Benchmark for hcp Li

Debye temperature: calculated: DFT (PBE) 346.5 K; MACE-MPA-0 (machine-learned potential) 387 K; PET-MAD-S 1.6 (machine-learned potential) 389.1 K; MEAM (force field) 377.2 K; DFT (PBEsol) 353.4 K; PET-OMat-S (machine-learned potential) 337.3 K; PET-OMAD-S (machine-learned potential) 344.7 K; DFT (r2SCAN) 380.4 K; PBE+D3(BJ) 396.7 K; HSE12s 384.8 K; hybrid DFT (HSE06) 385.9 K; DFT (LDA) 442.9 K | expt.: 355 K (hcp, calorimetric, low-temperature limit)
Density: calculated: DFT (PBE) 0.572 g/cm³; DFT (r2SCAN) 0.55 g/cm³; DFT (PBEsol) 0.574 g/cm³ | expt.: 0.544 g/cm³ (hcp, 78 K, X-ray diffraction)
Volume: calculated: PET-OMat-S (machine-learned potential) 20.11 Å³/atom; BLYP 19.56 Å³/atom; revPBE+D3(BJ) 17.19 Å³/atom; hybrid DFT (HSE06) 20.66 Å³/atom; HSE12s 20.88 Å³/atom; DFT (PBE) 20.13 Å³/atom; PBE+D3 18.88 Å³/atom; r2SCAN+D3(BJ) 20.18 Å³/atom; WC 20.3 Å³/atom; DFT (r2SCAN) 21 Å³/atom; MEAM (force field) 21.26 Å³/atom; DFT (LDA) 19.02 Å³/atom; DFT (PBEsol) 20.09 Å³/atom; RPBE+D3 20.15 Å³/atom | expt.: 21.34 Å³/atom (78 K, diffraction)